DFT results

rVV10 predicts that Pb3GeO4 (space group Cm) has a theoretical minimum direct energy gap of 1.551 eV.
DFT (PBEsol) predicts that KCo2SbAs (space group I4mm) (-0.75% uniaxial strain parallel to [001]) has a density of states within about 0.2 eV of the Fermi energy of 0.445 states/eV per atom, a strain energy of 0.155 meV/atom and a stress along the uniaxial loading direction (positive for tension) of -0.272 GPa.
DFT (r2SCAN) predicts that scandium indium yttrium nitride (Sc4In3YN8) (space group Pm) (ε_biax = -1.6% in the (001) plane) has a harmonic average of the effective mass of holes over crystal directions of 0.618 mₑ, a strain energy of 9.410 meV/atom and an average in-plane normal stress (+ tensile, − compressive) of -7.506 GPa.
DFT (PBEsol) gives hexagonal Laves phase HfFe2 an enthalpy of formation of -0.36 eV per atom.
PBEsol+D3(BJ) predicts that CuPt-ordered In2PAs (space group R3m) has an enthalpy of formation of -0.13 eV per atom.
AM05 predicts that Ni3Si (space group Pm-3m) (+1% biaxial strain in the (001) plane) (remark: without LO-TO splitting) has a highest-frequency Γ mode without LO–TO splitting of 337 cm⁻¹.
DFT (LDA) predicts that strontium calcium tin oxide (SrCaSn2O6) (space group Imm2) has an enthalpy of formation of -2.64 eV per atom.
DFT (LDA) gives manganese selenide (MnSe) (space group P4/nmm) a V/N of 17.3 Å3/atom. When MnSe (P63mc) is measured, the volume is 24.70 Å³/atom (diffraction).